First-principles data

Measurements on unstrained ZrO2 (Pca21) find a volume of 11.28 Å³/atom (diffraction). PET-OMat-S (machine-learned potential) gives ferroelectric orthorhombic ZrO₂ (+2% (100) biaxial strain) a V/N of 11.9 Å^3/atom.
GGA-PBEsol gives ScHgInC₂ (P4̄m2, No. 115) a formation energy per atom of 0.93 eV per atom.
HSE03 predicts that a 2D form of ordered W₀.₅Mo₀.₅Te₂ (+1.2% in-plane biaxial strain) has a calculated Eg^dir of 1.390 eV.
GGA-PBEsol predicts that ordered NiGe₀.₅Si₀.₅ (Pmn2₁, No. 31) (uniaxial strain ∥ [010]: +2%) has a maximum distance from Ge to its first-shell neighbors of 2.756 Å and an average Poisson strain of -0.756 %.
CHGNet 0.3.0+D3(BJ) (machine-learned potential) predicts that In2TeSe (R3m) (remark: doubtful: it relaxed to a cell whose proportions differ from the given one's by over 8%) has a V/N of 31.9 Å^3/atom.
GGA-PBE predicts that Sn2Si3C4Ge (P3m1) (remark: doubtful: it includes the strain energy of another functional's geometry) has a formation energy per atom of 0.19 eV per atom.
GGA-PBE gives cubic CaSnO₃ a softest optical mode frequency at q = 0 (negative if unstable) of -132.2 1/cm.
GGA-PBEsol predicts that LaYAu₂Bi₄ (P4mm, No. 99) (+2% strain along the [100] axis, no transverse cell relaxation) has a DOS near EF (about ±0.2 eV) of 0.425 states/eV per atom, a strain energy of 2.875 meV atom⁻¹ and an axial stress under uniaxial loading (tensile positive) of 1.787 GPa.
MS2 gives GeSi₅ (P3m1, No. 156) (+2.25% (0001) biaxial strain) a calculated Eg^dir of 1.587 eV.
DFT-LDA predicts that YScAlN₃ (P3m1, No. 156) (uniaxial strain ∥ [11̄00]: +1.2%) (remark: without LO-TO splitting) has a highest phonon wavenumber at q = 0 (without LO–TO splitting) of 668 1/cm.
r²SCAN predicts that Ba₂HfPbO₆ (Cmmm, No. 65) (at the lattice parameters of Sr₂HfPbO₆) (remark: doubtful) has a directionally averaged hole effective mass (harmonic mean) of 0.564 m_e.
Measurements on Cu2PbO2 (C2/c) find a band gap of 1.7 eV (powder, optical measurement). DFT-LDA predicts that Cu₂PbO₂ (C2/c, No. 15) has a calculated Eg^dir of 0.696 eV.
r²SCAN gives Mn2FeNi (P4/mmm) (-2.25% uniaxial strain along [110]) a net spin moment of 2.15 Bohr magnetons per atom.
GGA-PBE gives V₆Pd₇Ga₁₆ (Fm3̄m, No. 225) a net spin moment of 0.42 Bohr magnetons per atom.
GGA-PBEsol predicts that Si₄GeC₂Sn (Pm, No. 6) (+3% (100) biaxial strain) has an a-axis length of 5.921 Å, a unit-cell edge length b of 3.415 Å, a c-axis lattice parameter of 6.604 Å, a volumetric mass density of 4.075 g/cm^3, a nearest-neighbor distance averaged over all atoms of 1.988 Å and a minimum distance from Sn to its nearest neighbors of 2.227 Å.
GGA-PBEsol predicts that a 2D form of GeSe (+3% in-plane biaxial strain) has a CBM depth below vacuum of 3.64 eV.
LAK gives Ta₃TiSi₈ (C222, No. 21) a V/N of 14.6 Å^3/atom.
GGA-PBEsol predicts that Ag₃Cu₃Sn₂ (Pm, No. 6) (+1.5% (001) biaxial strain) has a DOS near EF (about ±0.2 eV) of 0.286 states/eV per atom, a strain energy of 3.433 meV atom⁻¹ and an avg. in-plane stress (+ = tension) of 2.395 GPa.
GGA-PBE gives HfNbO₄ (I4₁/amd, No. 141) a formation energy per atom of -2.84 eV per atom.
PBE0@PBE gives a 2D form of BiInSe₂Te (+1% in-plane biaxial strain) (remark: doubtful) an ionization energy of 6.47 eV.
HSE06@PBE gives HfZrGe₂O₈ (P2, No. 3) (+0.5% (100) biaxial strain) a calculated Eg^dir of 5.489 eV.
GGA-PBEsol gives CaZrPd4Bi2 (R-3m) (+1.5% biaxial strain in the (0001) plane, other dimensions held) a DOS near EF (about ±0.2 eV) of 0.260 states/eV per atom, a strain energy of 6.591 meV atom⁻¹ and an avg. in-plane stress (+ = tension) of 3.428 GPa.
HSE gives La₂YSc₃O₉ (P3m1, No. 156) a calculated Eg^dir of 4.701 eV.
DFT-LDA gives Be₂Ir₄GaAl (R3̄m, No. 166) (-1.6% (0001) biaxial strain) a DOS near EF (about ±0.2 eV) of 0.270 states/eV per atom.